Simulation summary

Nb-Mn-Ru-Ir compound NbMnRuIr [F-43m, No. 216], (111)-plane biaxial strain: +0.5% / r²SCAN / magnetization M 1.22 Bohr magnetons per atom
MgCdSeTe [I212121, No. 24] / GGA-PBEsol / volume per atom 30.3 Å³ per atom
In-Cu-Bi compound InCu2Bi [Pmmn, No. 59] / GGA-PBEsol / lowest zone-center optical phonon frequency (negative if imaginary) 39.40 cm^-1
rock salt MgTe / vdW-DF3-opt1 / volume per atom 26.0 Å³ per atom; vs measured: MgTe (P63mc): volume = 33.00 Å³/atom (diffraction)
Sc2GeS [R-3m] / LDA / near-Fermi-level density of states (DOS, window half-width ≈ 0.2 eV) 0.345 states/eV per atom / average vF 4.108 10⁵ m/s
InAuI2 [C2/m], +0.5% uniaxial strain along [100] / HSE / volume per atom 42.4 Å³ per atom
Mn-Fe-Au-Al compound MnFeAuAl3 [I4/mmm, No. 139] / PET-OMat-S (machine-learned potential) (remark: doubtful: it relaxed to a cell whose proportions differ from the given one's by over 8%) / formation energy -0.30 eV per atom
potassium aluminum gallium selenide (K2AlGaSe4) [I-4, No. 82] / PET-OMAD-S (machine-learned potential) / formation energy -0.98 eV per atom
calcium tin telluride (Ca2SnTe3) [Immm, No. 71] / r²SCAN (remark: without LO-TO splitting) / highest-frequency Γ mode without LO–TO splitting 177 cm^-1
ZrHf2Te3H6 [Cm, No. 8] / r²SCAN / speed of sound (shear waves, polycrystal) 2.728 km s⁻¹ / Debye temperature from elastic constants 373.4 K
scandium indium gallium nitride (Sc2InGaN4) [P3m1, No. 156] / HSE / calculated Eg^dir 2.462 eV
InSbSe2Te [Cm, No. 8] / rVV10 / volume per atom 29.4 Å³ per atom
InAlSe2 [C2/c] / r²SCAN+rVV10 / calculated energy gap 0.36 eV
titanium carbide (Ti4C5) [I4/m, No. 87] / GFN1-xTB (tight binding) (remark: without LO-TO splitting) / highest-frequency Γ mode without LO–TO splitting 512 cm^-1
SrCaC2O6 [R-3] / GGA-PBEsol / speed of sound (shear waves, polycrystal) 2.928 km s⁻¹ / Debye temperature from elastic constants 414.4 K
lithium iridium telluride (LiIrTe2) [P-3m1, No. 164] / HSE / calculated energy gap 0.59 eV